Calculated properties

compound  space group  method  remark  result  observed
Nb2CrRuN2  P4mm  PBEsol  -  elastic tensor component C33 534.0 GPa; elastic tensor component C44 118.0 GPa; ν (Hill average) 0.283; longitudinal sound velocity vl (polycrystalline) 7.602 km s⁻¹; polycrystalline shear wave velocity 4.185 km s⁻¹; θD from elastic constants 618.8 K  -
AlNb2C  Cm  PBEsol  doubtful: it relaxed to a cell whose proportions differ from the given one's by over 8%  elastic tensor component C33 309.3 GPa; elastic tensor component C44 139.0 GPa; ν (Hill average) 0.233; longitudinal sound velocity vl (polycrystalline) 7.271 km s⁻¹; polycrystalline shear wave velocity 4.290 km s⁻¹; θD from elastic constants 582.8 K  AlNb2C (211 MAX phase, P63/mmc): longitudinal speed of sound = 7165 m/s, or 7.165 km/s, transverse speed of sound = 4306 m/s, Debye temperature = 577 K (from elastic constants); AlNb2C (P63/mmc): Poisson's ratio = 0.21 (polycrystal, ultrasonic speeds of sound)
Ca3Ag2Ga  No. 123  LDA  -  elastic tensor component C33 67.01 GPa; elastic tensor component C44 32.84 GPa; ν (Hill average) 0.309  -
SrZn2Al2  No. 139  PBEsol  -  elastic tensor component C33 105.8 GPa; elastic tensor component C44 52.80 GPa; ν (Hill average) 0.213; longitudinal sound velocity vl (polycrystalline) 5.215 km s⁻¹; polycrystalline shear wave velocity 3.149 km s⁻¹; θD from elastic constants 382.2 K  -
Hg2GeSiP4  I-4  r2SCAN  -  elastic tensor component C33 113.0 GPa; elastic tensor component C44 57.68 GPa; ν (Hill average) 0.270; longitudinal sound velocity vl (polycrystalline) 4.808 km s⁻¹; polycrystalline shear wave velocity 2.697 km s⁻¹; θD from elastic constants 320.2 K  -
Ir3NiB3  R-3  PBEsol  -  elastic tensor component C33 330.0 GPa; elastic tensor component C44 103.8 GPa; ν (Hill average) 0.365  -
LaY2AlO6  R3  PBEsol  -  elastic tensor component C33 231.7 GPa; elastic tensor component C44 53.45 GPa; highest phonon frequency at q = 0 for the cell used in the calculation 669.2 1/cm; ν (Hill average) 0.303; longitudinal sound velocity vl (polycrystalline) 6.449 km s⁻¹; polycrystalline shear wave velocity 3.429 km s⁻¹  -
ScAgGe  No. 187  PBEsol  -  elastic tensor component C33 126.4 GPa; elastic tensor component C44 61.11 GPa; ν (Hill average) 0.269; longitudinal sound velocity vl (polycrystalline) 4.981 km s⁻¹; polycrystalline shear wave velocity 2.799 km s⁻¹; θD from elastic constants 353.0 K  -